MgNaAs (P4/nmm)
functional: HSE06@PBE
theoretical smallest valence-to-conduction band gap at the same k-point: 1.726 eV

In2Ga4ScAlSe12 (P1)
functional: AM05
remark: doubtful: it includes the strain energy of another functional's geometry
formation enthalpy: -0.62 eV per atom

MgCu2SiO4 (P-3m1), at 9 GPa
functional: PBE
remark: doubtful
density of states within about 0.2 eV of the Fermi energy: 0.274 states/eV per atom

MnCoPdNi (Pmmm), -1% biaxial strain in the (100) plane
functional: PBE
longest Mn bond length in the first coordination shell: 2.621 Å
strain perpendicular to the (100) plane: 1.316 %

GaB3N2P2 (Cm)
functional: HSE06@PBE
theoretical smallest valence-to-conduction band gap at the same k-point: 1.306 eV

AlGaIn2O6 (P-6m2), +2% biaxial strain in the (0001) plane, other dimensions held
functional: MACE-MPA-0 (machine-learned potential)
lowest optical phonon frequency at Γ (imaginary shown as negative): 84.88 cm^-1

SiGe5N8 (Pm), -1.5% uniaxial strain along [010]
functional: PBEsol
volume per atom: 11.9 Å^3/atom

LuBiAl2O6 (P4/mmm), at 2.5 GPa
functional: MACE-MPA-0+D3(BJ) (machine-learned potential)
remark: without LO-TO splitting
maximum zone-center phonon frequency (no LO-TO splitting): 805 cm^-1

Ir4Cd (R-3m), +1.5% biaxial strain in the (0001) plane
functional: LAK
theoretical energy band gap: 0.00 eV

Cs3ZnCl5 (I4/mcm)
functional: PBE
electron band mass: 0.43 m0

AlGaO3 (Cm)
functional: PBE
electron band mass: 0.31 m0

ZnFe2Na3F9 (P4/mmm)
functional: PBE+U
volume per atom: 13.8 Å^3/atom

TiSiC2 (R3m), +1% uniaxial strain along [0001]
functional: PBE
lowest optical phonon frequency at Γ (imaginary shown as negative): 168.8 cm^-1

1T-TiSe2 (P-3m1)
functional: LDA
density of states within about 0.2 eV of the Fermi energy: 0.326 states/eV per atom
average Fermi velocity: 3.935 10⁵ m/s

MgZnBr4 (P2/m)
functional: LDA
remark: doubtful: it includes the strain energy of another functional's geometry
formation enthalpy: -1.45 eV per atom

Ga4Se3S (P-6m2)
functional: PBE+D3(BJ)
remark: doubtful
density: 4.814 g/cm^3
c-axis lattice parameter: 31.41 Å

Co12Mn2Ta3Er2 (R-3m)
functional: PBE
volume per atom: 14.0 Å^3/atom

InTe (indium monotelluride) (P-6m2), -1.5% biaxial strain in the (0001) plane
functional: PBE+D4
theoretical smallest valence-to-conduction band gap at the same k-point: 0.472 eV
measured: unstrained InTe (tetragonal TlSe-type, I4/mcm): band gap = 0.4 eV (77 K, scanning tunnelling spectroscopy)

B1 lanthanum monosulfide
functional: MACE-MPA-0 (machine-learned potential)
bulk modulus K: 81 GPa
measured: bulk modulus = 89 GPa (powder, synchrotron X-ray diffraction in a diamond anvil cell)

Ni5PtFe4 (P2/m), -4.5% biaxial strain in the (100) plane
functional: SevenNet-0 (machine-learned potential)
volume per atom: 11.3 Å^3/atom

tetragonal CsPb2Cl5 (I4/mcm), at 1 GPa
functional: SevenNet-0+D3(BJ) (machine-learned potential)
volume per atom: 28.9 Å^3/atom
measured: CsPb2Cl5 (I4/mcm) at ambient pressure: volume = 30.19 Å³/atom (223 K, diffraction)

Al3InN4 (Cm), -1.5% uniaxial strain along [010]
functional: vdW-DF-C09
theoretical energy band gap: 2.32 eV

vanadium aluminum carbide MAX phase (P63/mmc), +1.2% uniaxial strain along [11-20]
functional: LDA
density of states within about 0.2 eV of the Fermi energy: 0.539 states/eV per atom
strain energy per atom: 1.596 meV atom⁻¹
uniaxial tensile stress (negative in compression): 3.832 GPa

α-quartz silica (P3221)
functional: GW (G0W0 from PBEsol)
theoretical energy band gap: 8.71 eV
measured: band gap = 8.9 eV (hexagonal, direct)